With r2SCAN+D3(BJ), we obtain for Ca₂PbCl₆ in P3̄1m, #162 ((0001) plane strained biaxially by +0.75%) an E(ε) − E(0) of 0.375 meV/atom and a mean in-plane normal stress in the tension-positive convention of 0.382 GPa.
Calculations on CuY2PSe2 in I-4m2 with WC yield a calculated energy gap of 0.6 eV.
With r2SCAN, we obtain for FeCo2PtN in P4/mmm (at 12 GPa) a density of states N(E) averaged over approximately EF ± 0.2 eV of 0.509 states/eV per atom, a spin polarisation near the Fermi level of -66.13 % and a largest single-site spin moment (m_max) of 2.883 μ_B.
Calculations on Mn₃Pt in P4̄m2, #115 ((100) plane strained biaxially by +1.5%) with PBEsol+SOC yield a net magnetic moment μ of 0.0 μB/atom.
With r2SCAN, we obtain for NiSeTe in P2₁3, #198 a formation energy from the elements of -0.2 eV/atom.
With MACE-MPA-0 (machine-learned potential), we obtain for Ti₂MnFeNi₂Al₂ in P4̄m2, #115 a V/N of 12 Å3/atom.
With r2SCAN+SOC, we obtain for TiV2N in P4/nmm (on the lattice of ZrV2N) a density of states N(E) averaged over approximately EF ± 0.2 eV of 0.819 states/eV per atom.
With r2SCANh, we obtain for NiTa₂F₁₂ in P1̄, #2 a calculated energy gap of 5.4 eV.
Calculations on VTe in Cmcm, #63 with PBEsol yield a maximum distance from V to its first-shell neighbors of 2.776 Å.
With PBEsol, we obtain for Pb₇SSe₄Te₂ in R3̄m, #166 (uniaxial strain ∥ [112̄0]: +1.6%) (remark: doubtful: the gap is so narrow that the bands may be inverted) a mh* (harmonic average over directions) of 0.106 mₑ.
With HSE06+D3, we obtain for AlGaS₂Se in Cmc2₁, #36 ((010) plane strained biaxially by -1.6%) an electron band mass of 0.49 mₑ.
Calculations on NbNi₂Al₅ in I4/mmm, #139 with HSE06 yield a V/N of 14 Å3/atom.
With r2SCAN, we obtain for Al₃B₃N₃SbP₂ in P31m, #157 ((0001) plane strained biaxially by -0.75%) a median of the optical transition energies of 5.857 eV, an E(ε) − E(0) of 1.893 meV/atom and a mean in-plane normal stress in the tension-positive convention of -3.204 GPa.
Calculations on wolframite-type MgMoO4 in P2/c with SevenNet-l3i5 (machine-learned potential) yield a V/N of 11 Å3/atom. In the lab, MgMoO4 (C2/m) shows a volume of 13.23 Å³/atom (293 K, diffraction).
Calculations on C₅H₈NO₃PS in P2₁/c, #14 (at 1.5 GPa) with rVV10 yield a lowest zone-center optical phonon frequency (negative if imaginary) of 61.72 cm-1.
With rVV10, we obtain for C₁₄H₁₂CoN₂O₁₀ in P1̄, #2 a net magnetic moment μ of 0.1 μB/atom.
Calculations on C5H4N2O3Te2 in P-1 with N12-SX yield a calculated direct gap Eg,dir of 2.779 eV.
Calculations on Hf₂Ti₂In in Pmmm, #47 ((001) plane strained biaxially by +1%) with r2SCAN yield a density of states N(E) averaged over approximately EF ± 0.2 eV of 0.948 states/eV per atom and a mean in-plane normal stress in the tension-positive convention of 1.674 GPa.
With r2SCAN, we obtain for Zr₄NiPdP₂ in Pm, #6 a density of states N(E) averaged over approximately EF ± 0.2 eV of 0.615 states/eV per atom.
Calculations on LaAu3O4 in Pm-3n with vdW-DF yield a formation energy from the elements of -1.1 eV/atom.
With r2SCAN+rVV10, we obtain for RhCo₃Ag₂ in Amm2, #38 a density of states N(E) averaged over approximately EF ± 0.2 eV of 0.621 states/eV per atom, a spin polarisation near the Fermi level of -48.53 % and a largest single-site spin moment (m_max) of 2.135 μ_B.
With HSE06, we obtain for Cs3NaTe4 in Immm (+1.6% uniaxial strain along [001]) a maximum distance from Cs to its first-shell neighbors of 4.392 Å and a ⟨ε⊥⟩ of -0.519 %.
With r2SCAN, we obtain for In₅P₂Bi₂Sb in C2, #5 ((001) plane strained biaxially by -0.75%) a calculated energy gap of 0.0 eV.
Calculations on Hg3ZnSTe3 in R3m (+1.8% shear strain between [11-20] and [0001]) with evGW@r2SCAN yield a calculated energy gap of 0.4 eV.
Calculations on InAl₂GaSb₃As in Pm, #6 ((001) plane strained biaxially by -1%) with r2SCAN yield a V/N of 29 Å3/atom.
Calculations on Zr2Sn2S7Se in Cm with MACE-MPA-0 (machine-learned potential) yield a lowest zone-center optical phonon frequency (negative if imaginary) of 48.22 cm-1.
Calculations on AlInGa₂PSb₃ in P1, #1 with WC yield a calculated energy gap of 0.0 eV.
With PBEsol, we obtain for LuGa₃ in I4/mmm, #139 a density of states N(E) averaged over approximately EF ± 0.4 eV of 0.465 states/eV per atom.
With HSE06, we obtain for CaZrN2 in I-42d a V/N of 17 Å3/atom.
Calculations on PbZrP₂O₈ in C2/m, #12 with rSCAN (remark: doubtful) yield a mh* (harmonic average over directions) of 3.332 mₑ.
Calculations on Zr₃NbMg₂C₂ in P3m1, #156 with r2SCAN yield a calculated energy gap of 0.0 eV.
With vdW-DF3-opt2, we obtain for Pt₃SeS₃Te₂ in P3m1, #156 (remark: doubtful: it includes the strain energy of another functional's geometry) a formation energy from the elements of -0.4 eV/atom.